First-principles data

* Nb3WC2N2 in P3m1: PET-OMat-S (machine-learned potential) (remark: without LO-TO splitting) highest-frequency Γ mode without LO–TO splitting 714 cm^-1
* La2Hf2O5Se2 in I4/mmm: SevenNet-0 (machine-learned potential) (remark: without LO-TO splitting) highest-frequency Γ mode without LO–TO splitting 733 cm^-1
* VCu3 in Pmmn: DFT (LDA) density of states within about 0.2 eV of the Fermi energy 0.519 states/eV per atom, energy relative to the Fm-3m phase -10.64 meV per atom
* IrAu3 in Pm-3m: HSE12s density of states within about 0.2 eV of the Fermi energy 0.602 states/eV per atom
* C22H10Cl4N2 in P-1, at p = 1.5 GPa: HSE06+D3 volume 11.3 A^3/atom; vs experiment: C22H10Cl4N2 (P-1) at ambient pressure: volume 12.57 Å³/atom (174 K, diffraction)
* YOI in P4/nmm: HISS theoretical energy gap 4.80 eV
* Al4SiC4 in P63mc, at p = 3 GPa: PBEsol+D3(BJ) CBM effective mass 0.32 m_0
* NbWAu8 in P4/m, on the lattice of NbWPd8: WC density of states within about 0.2 eV of the Fermi energy 0.916 states/eV per atom
* HfZrVS6 in P3m1: DFT-PBEsol (remark: doubtful: it includes the strain energy of another functional's geometry) enthalpy of formation -1.38 eV/atom
* Ba2Sr2SnGeS8 in Pm: DFT-HSE06 avg. NN distance at the Sn site (4 neighbors) 2.364 Å
* AlGaN2 in P3m1: DFT-HSE06 theoretical smallest valence-to-conduction band gap at the same k-point 3.804 eV, direction-averaged hole mass mh (harmonic mean) 0.647 m_0
* full-Heusler VFe2Al, under biaxial strain of +1% in the (001) plane: SCAN total energy per atom referenced to zero strain 3.984 meV per atom, average in-plane stress (tensile positive) 5.694 GPa